Calculated properties

CaRhBi (space group Pnma), (100) surface, 3.6 Å film / DFT-HSE06 / theoretical smallest direct gap: 0.648 eV
orthorhombic K₃F₂Br(100) surface (space group Immm), 4.3 Å film / WC (remark: doubtful) / theoretical smallest direct gap: 4.872 eV
MgZnSSe (space group P63mc), (10-10) surface, 6.9 Å film / N12-SX / theoretical smallest direct gap: 3.382 eV
MgHgSe2 (space group Pna21) / DFT-PBEsol / theoretical smallest direct gap: 0.783 eV
orthorhombic Mg₂CdZn₂Se₅(100) surface (space group Imm2), 8.2 Å film / DFT-HSE06 / theoretical smallest direct gap: 3.038 eV
monoclinic Sc₂AlNbO₇(010) surface (space group Cm), 8.9 Å film / DFT-r2SCAN / theoretical smallest direct gap: 4.222 eV
scheelite-type CaMoO4 (space group I41/a), (001) surface, 11.3 Å film / DFT-HSE06 / theoretical smallest direct gap: 4.787 eV; vs lab value: bulk CaMoO4 (I41/a): band gap = 3.87 eV (powder, optical band gap)
RbC (space group Pnma), (010) surface, 11.7 Å film / AM05 (remark: doubtful) / theoretical smallest direct gap: 3.203 eV
ZrCoSi (space group P21/m), (010) surface, 3.8 Å film / DFT-HSE06 (remark: doubtful) / theoretical smallest direct gap: 0.454 eV
rhombohedral ordered Ba₀.₅Sr₀.₅Te(11-20) surface (space group R3m), 11.7 Å film / DFT-HSE06 / theoretical smallest direct gap: 2.590 eV
BaInP (space group Pnma), (100) surface, 3.8 Å film / DFT-PBEsol / theoretical smallest direct gap: 0.561 eV
monoclinic InAl₄As₂Sb₃(010) surface (space group Cm), 4.3 Å film / DFT-HSE06 / theoretical smallest direct gap: 2.272 eV
K2CaSn2S4 (space group C2/m), (010) surface, 6.0 Å film / vdW-DF / theoretical smallest direct gap: 2.070 eV
monoclinic RuAsSe(010) surface (space group P2₁/c), 9.1 Å film / MVS (remark: doubtful: the gap is so narrow that the bands may be crossed or inverted) / theoretical smallest direct gap: 0.279 eV
monoclinic InAl₃AsSb₃(010) surface (space group Cm), 6.5 Å film / DFT-HSE06 / theoretical smallest direct gap: 0.760 eV
CdHg2ZnS4 (space group P3m1), (11-20) surface, 4.0 Å film / DFT-HSE06 / theoretical smallest direct gap: 2.743 eV